DFT results

Crystal & Symmetry & System & lab value & Theory & Remark & Result \\
\hline
Cd2SeTe & R3m & +3% biaxial strain in the (0001) plane & - & GGA-PBEsol & - & strain perpendicular to the (0001) plane -2.528 % \\
LiO$_{4}$Br & - & atomically thin sheet, on the lattice of LiO4I & - & PBE+D3(BJ) & - & ionization energy 8.20 eV \\
ScInN2 & R-3m & - & - & GGA-PBE & - & hole effective mass m$_{h}$* harmonically averaged over directions 0.419 mₑ; shear modulus (VRH average) 100.4 GPa; E$_{VRH}$ 253.9 GPa; elastic stiffness coefficient c$_{11}$ 355.9 GPa; elastic stiffness coefficient c$_{12}$ 103.6 GPa \\
CdZn3S2Se2 & P3m1 & -2.4% biaxial strain in the (0001) plane & - & Stillinger-Weber (force field) & - & E(ε) − E(0) 10.90 meV per atom; average in-plane stress (tensile positive) -3.331 GPa \\
orthorhombic barium zirconium titanium oxide Ba$_{3}$ZrTi$_{2}$O$_{9}$ & Cmm2 & at 10 GPa & - & GLLB-SC & - & calculated bandgap energy 4.51 eV \\
Al4P3As & Amm2 & - & - & DFT-LDA & doubtful: it includes the strain energy of another functional's geometry & formation energy -0.56 eV per atom \\
cubic tungsten tin carbide W$_{3}$SnC & Pm$\bar{3}$m & - & - & GGA-PBEsol & - & density of states within about 0.2 eV of the Fermi energy 0.535 states/eV per atom \\
orthorhombic tungsten titanium silicide WTiSi$_{2}$ & Imm2 & - & - & GGA-PBEsol & - & cell volume per atom 14.4 Å³/atom \\
Al2AsSb & Pmn21 & - & - & DFT-LDA & - & lowest optical phonon frequency at Γ (imaginary shown as negative) 62.24 cm-1 \\
orthorhombic MgCaAsI & Pmm2 & - & - & GGA-PBEsol & - & cell volume per atom 35.7 Å³/atom \\
Fe3Si & Pm-3m & - & Fe3Si (Fm-3m): ordered moment = 2.2 μB (for Fe, the larger of two, with eight Fe neighbours) & DFT-LDA & - & density of states within about 0.2 eV of the Fermi energy 1.386 states/eV per atom; Fermi velocity averaged over the Fermi surface 1.717 10⁵ m/s; spin polarization P close to the Fermi level -40.35 %; highest spin moment of any atom 1.717 μB \\
monoclinic tungsten molybdenum nitride WMo$_{3}$N$_{4}$ & C2/m & - & - & r²SCAN & - & minimum first-shell distance around N 2.149 Å; maximum first-shell bond length around nitrogen 2.224 Å \\
orthorhombic potassium niobium oxide & - & - & a = 4.007 Å (perovskite, on the paper's own axes), density = 4.62 g/cm³ (distorted perovskite) & r²SCAN & - & cell length a 3.968 Å; unit cell dimension b 5.714 Å; lattice parameter c 5.739 Å; ρ$_{calc}$ 4.595 g cm⁻³ \\
Al3InAs4 & P-43m & - & - & rev-vdW-DF2 & - & calculated bandgap energy 1.13 eV \\
WMoN2 & C2/c & - & - & PET-MAD-S 1.6 (machine-learned potential) & - & B$_{0}$ 326 GPa \\
Y2Sc3InN6 & C2/m & - & - & GW (G₀W₀@PBEsol) & - & calculated minimum direct band gap 2.236 eV \\